First-principles data

| compound | symmetry | system | functional | remark | result | lab value |
|---|---|---|---|---|---|---|
| orthorhombic ordered NaGaSe0.5Te1.5 | Fmm2 | - | DFT-PBEsol | - | hole eff. mass (directional harmonic avg.) 0.471 m_e | - |
| CaPdCl4 | I4/mcm | - | AM05 | - | hole eff. mass (directional harmonic avg.) 1.981 m_e | - |
| Pb5ZnS3Te3 | P3m1 | - | WC | doubtful: the gap is so narrow that the bands may be inverted | hole eff. mass (directional harmonic avg.) 0.386 m_e | - |
| monoclinic Ag3PTe2S2 | Pc | - | DFT-PBEsol | - | hole eff. mass (directional harmonic avg.) 0.653 m_e | - |
| orthorhombic ordered Mg0.75Hg0.25Se | Pmm2 | - | HSEsol | doubtful | hole eff. mass (directional harmonic avg.) 0.677 m_e | - |
| orthorhombic BS | Fmm2 | - | rev-vdW-DF2 | - | hole eff. mass (directional harmonic avg.) 0.655 m_e; median ħω of optical transitions 6.903 eV | BS (R-3m): hole mass = 0.93 m_e (in the basal plane, 295 K, micro-ARPES) |
| pyrochlore Sc2Si2O7 | Fd-3m | strained +2.25% in shear between [001] and [110] | DFT (r2SCAN) | doubtful | hole eff. mass (directional harmonic avg.) 1.405 m_e | - |
| tetragonal ordered Si0.125Ge0.875 | P-4m2 | at 6 GPa | DFT (LDA) | doubtful: the gap is so narrow that the bands may be inverted | hole eff. mass (directional harmonic avg.) 0.090 m_e | - |
| Rb2LiAuH6 | I4/mmm | -0.5% uniaxial strain along [100] | hybrid DFT (HSE06) | doubtful | hole eff. mass (directional harmonic avg.) 0.861 m_e | - |
| KNaNpCl6 | Cm | - | DFT (r2SCAN) | doubtful | hole eff. mass (directional harmonic avg.) 8.655 m_e | - |
| monoclinic WS3 | P21/c | - | DFT-PBEsol | - | hole eff. mass (directional harmonic avg.) 1.679 m_e | - |
| monoclinic LiFeBr2I2 | C2 | +1.5% equibiaxial strain in (001), other strain components zero | HSEsol | - | hole eff. mass (directional harmonic avg.) 3.377 m_e; maximum spin magnetic moment on a single atom 3.954 Bohr magnetons | - |
| C4H5N3O5 | P-1 | -2.4% biaxial strain in the (001) plane | HSE06+D3(BJ) | doubtful | hole eff. mass (directional harmonic avg.) 4.183 m_e | - |
| rhombohedral Rb5AgAs2 | R-3m | - | DFT (r2SCAN) | - | hole eff. mass (directional harmonic avg.) 1.255 m_e; Hill shear modulus 6.69 GPa; polycrystalline Young's modulus (Hill) 17.80 GPa; elastic stiffness coefficient c11 31.25 GPa; elastic stiffness coefficient c12 15.35 GPa | - |
| cubic Fr2NiF6 | Fm-3m | (001) in-plane biaxial strain of +1.5% | DFT (r2SCAN) | - | hole eff. mass (directional harmonic avg.) 3.025 m_e | - |
| rhombohedral Mg2HfGeO6 | R3 | +3.6% [0001] uniaxial strain, lateral dimensions fixed | DFT-PBEsol | - | hole eff. mass (directional harmonic avg.) 1.532 m_e; strain-induced change in total energy 9.198 meV per atom; σ (uniaxial, tension positive) 8.126 GPa | - |
| rhombohedral Na5H4F | R-3m | (0001) in-plane biaxial strain of +0.5% | vdW-DF | - | hole eff. mass (directional harmonic avg.) 2.507 m_e; strain-induced change in total energy 0.144 meV per atom; average in-plane normal stress (+ tensile, − compressive) 0.322 GPa | - |
| GeTeF6 | R-3 | - | mTASK | - | hole eff. mass (directional harmonic avg.) 0.178 m_e | - |
| orthorhombic HgMg2SeTe2 | C222 | - | DFT (r2SCAN) | - | hole eff. mass (directional harmonic avg.) 0.415 m_e | - |
| tetragonal NaBaAgSnS4 | I-4 | - | SCAN+rVV10 | - | hole eff. mass (directional harmonic avg.) 1.034 m_e | - |
| pyrite PtN2 | - | +1.6% equibiaxial strain in (001), other strain components zero | DFT (r2SCAN) | - | hole eff. mass (directional harmonic avg.) 0.229 m_e; strain-induced change in total energy 12.09 meV per atom; average in-plane normal stress (+ tensile, − compressive) 12.35 GPa | - |
| tetragonal ordered Sr0.5Ca0.5Cu2O2 | I-4m2 | strained +2.25% in shear between [100] and [001] | DFT (LDA) | doubtful: the cells may differ in a second way, such as a distortion that only some of them made, so their differences needn't come from the stated change | hole eff. mass (directional harmonic avg.) 0.691 m_e | - |
| CS14 | R-3m | at 1 GPa | r²SCAN+D3(BJ) | - | hole eff. mass (directional harmonic avg.) 2.447 m_e | - |
| monoclinic ordered Ga0.6Al0.4As0.8Sb0.2 | Cm | fixed Ga3Al2P4Sb cell | DFT-PBEsol | - | hole eff. mass (directional harmonic avg.) 0.184 m_e | - |
| CsGaBr6 | P1 | - | SCAN | doubtful | hole eff. mass (directional harmonic avg.) 1.983 m_e | - |
| hexagonal RbScS2 | P63/mmc | fixed CsScS2 cell | DFT (r2SCAN) | - | hole eff. mass (directional harmonic avg.) 0.615 m_e | - |
| Cs3MnO4 | I-42m | on the lattice of Cs3ReO4 | DFT (r2SCAN) | doubtful | hole eff. mass (directional harmonic avg.) 5.212 m_e | - |
| KCdCO3H | P-6m2 | - | DFT-PBEsol | doubtful | hole eff. mass (directional harmonic avg.) 4.109 m_e | - |
| 1T-Sc2CCl2 | P-3m1 | - | r²SCAN+D3(BJ) | - | hole eff. mass (directional harmonic avg.) 1.022 m_e; Hill shear modulus 30.96 GPa; polycrystalline Young's modulus (Hill) 76.88 GPa; elastic stiffness coefficient c11 181.9 GPa; elastic stiffness coefficient c12 44.14 GPa | - |
| triclinic Li2HPS4 | P1 | - | DFT (LDA) | - | hole eff. mass (directional harmonic avg.) 1.352 m_e | - |
| monoclinic Mg2SnO4 | C2/m | uniaxial strain ∥ [100]: -0.75% | DFT (r2SCAN) | doubtful | hole eff. mass (directional harmonic avg.) 2.740 m_e | - |
| monoclinic Ag5Se2Cl | C2/m | - | vdW-DF-C09 | - | hole eff. mass (directional harmonic avg.) 0.873 m_e | - |